First-principles data

Compound	Symmetry	Theory	Cell volume per atom [Å3/atom]	observed
B19 VPt	Pmma, no. 51	DFT-HSE06	14	VPt (P4/mmm): volume = 14.08 Å³/atom (diffraction)